Calculated properties

compound, space group, case, theory, remark, maximum zone-center phonon frequency (no LO-TO splitting) [cm-1], experiment
In₂Ga₂PAs₃, P3m1, -, r²SCAN, without LO-TO splitting, 330, -
InFeB₂O₆, R3̄, uniaxial [112̄0] strain of -2%, PBEsol, not the ground state; without LO-TO splitting, 1226, -
NiAs-type BaO, P6₃/mmc, "+2.4% [11̄00] uniaxial strain, lateral dimensions fixed", B3LYP, without LO-TO splitting, 417, unstrained BaO (Fm-3m): highest zone-centre phonon = 146 cm⁻¹ (infrared TO mode)
Ga₅N₂As₃, R3m, 3 GPa, PBEsol, without LO-TO splitting, 617, -
Cu4SSeTe2, P3m1, +2% biaxial strain in the (10-10) plane, r²SCAN, without LO-TO splitting, 268, -
Mn₂CoIn, F4̄3m, -, HSE06, not the ground state; without LO-TO splitting, 214, -
Sc2Au2ZnCu, I4/mmm, -, PET-MAD-S 1.6 (machine-learned potential), without LO-TO splitting, 258, -
NiAs-type AlP, P6₃/mmc, 2 GPa, PET-OMat-S (machine-learned potential), without LO-TO splitting, 407, -
MgCdZn₂, I4/mmm, in the MgAuZn₂ lattice, PET-MAD-S 1.6 (machine-learned potential), without LO-TO splitting, 280, -
NaGeO6I, P312, -1% biaxial strain in the (0001) plane, PBEsol, without LO-TO splitting, 699, -
HfNb₂Mn₃, P4/mmm, -, PET-OMat-S (machine-learned potential), without LO-TO splitting, 285, -
Fr₄ZnP₂, R3̄m, -, rVV10, without LO-TO splitting, 385, -
Mg4S2SeTe, Amm2, -, PET-OMat-S+D3(BJ) (machine-learned potential), without LO-TO splitting, 345, -
GaAlP₂, R3̄m, "+3% (0001) biaxial strain, out-of-plane dimension fixed", r²SCAN, without LO-TO splitting, 449, -
RuRhP, F-43m, -, HSE06, without LO-TO splitting, 348, -
GaAl₅N₅P, P3m1, -, MACE-MPA-0 (machine-learned potential), without LO-TO splitting, 778, -